Crystal & Symmetry & System & Theory & Remark & Result & measured \\
\hline
AuPd3 & Cmmm, no. 65 & under 1.5 GPa & optB88-vdW & - & density of states within about 0.2 eV of the Fermi energy 1.513 states/eV per atom; average band velocity magnitude at EF 2.600 10⁵ m/s & - \\
H8NC3Cl & P21/c, no. 14 & +1.2% strain applied along the [010] axis & DFT-r2SCAN & - & computed energy gap 6.07 eV & - \\
Ag2Zn2AlGaSe6 & P1, no. 1 & - & DFT-r2SCAN & - & cell volume per atom 24.1 Å3/atom & - \\
magnesium aluminate & Cmcm, no. 63 & (001) plane strained biaxially by +3.6%, remaining dimensions unchanged & HSE06+BSE & - & 589 nm refractive index with excitonic contributions included 1.837 & unstrained MgAl2O4 (spinel, Fd-3m): refractive index 1.723 (at 589 nm) \\
Mn2V3Pt2Ni3 & P4/mmm, no. 123 & - & DFT-r2SCAN & doubtful & C13 165.5 GPa; C33 262.5 GPa; C44 112.6 GPa; maximum atom-resolved spin moment 3.997 Bohr magnetons; Poisson's ratio (Hill) 0.300; polycrystalline longitudinal elastic wave velocity vl 5.253 km/s & - \\
BaCu2O2 & I41/amd, no. 141 & in the unit cell of SrCu2O2 & optB88-vdW & - & computed energy gap 1.41 eV & - \\
RbTaP2O8 & C2/m & +1% uniaxial strain along [001] & AM05 & doubtful & directionally averaged hole effective mass (harmonic mean) 3.601 m0 & - \\
FeCo5Pd & R3m, no. 160 & -2.4% strain applied along the [11-20] axis & DFT-r2SCAN & - & density of states within about 0.2 eV of the Fermi energy 0.794 states/eV per atom; spin polarisation in the vicinity of the Fermi level -65.70 %; maximum atom-resolved spin moment 2.821 Bohr magnetons & - \\
In3Al2P3As2 & Cm, no. 8 & - & DFT-r2SCAN & doubtful: the result may have an error that comes from the set-up or the analysis & average P-site bond length (first coordination sphere) 2.445 Å & - \\
tin & Cmcm, no. 63 & - & DFT-PBEsol & - & cell volume per atom 26.9 Å3/atom & Sn (I41/amd): volume 27.05 Å³/atom (diffraction) \\
Ba2Au3Pb4As & P-4m2, no. 115 & in the unit cell of Ba2Au3Sn4As & DFT-PBEsol & - & density of states within about 0.2 eV of the Fermi energy 0.396 states/eV per atom & - \\
CdPb3S3Se & Pmmm & on the lattice of MgPb3S3Se & DFT-r2SCAN & - & avg. NN distance rNN 2.851 Å; mean distance d_avg of the 6 nearest atoms from the Cd site 2.841 Å & - \\
Hg2SnSiAs4 & I-42m, no. 121 & - & PET-OMat-S (machine-learned potential) & without LO-TO splitting & maximum zone-center phonon frequency (no LO-TO splitting) 349 cm^-1 & - \\
Na2SnI4 & Cmmm, no. 65 & - & WC & - & Debye temperature from elastic constants 123.0 K & - \\
Ge2Bi2Te5 & P1 & P1 order with 61% unlike pairs & DFT-HSE06 & - & crystallographic density Dx 6.697 g cm⁻³; avg. NN distance rNN 2.836 Å; unit-cell edge length a 7.618 Å; length of lattice vector b 7.678 Å; c-axis lattice parameter 11.48 Å & Ge2Bi2Te5 (trigonal, P-3m1): density 7.28 g/cm³ (87 K, from X-ray cell) \\
CaRuN3 & Cmcm & - & DFT-HSE06 & - & density of states within about 0.2 eV of the Fermi energy 0.318 states/eV per atom & - \\